DFT results

[r²SCAN+rVV10] Cu2 Mg1 (Cmcm, No. 63): energy of formation = -0.01 eV/atom; vs observed: Cu2 Mg1 (Fd-3m): formation enthalpy -35 kJ/mol (by solution calorimetry in liquid aluminium)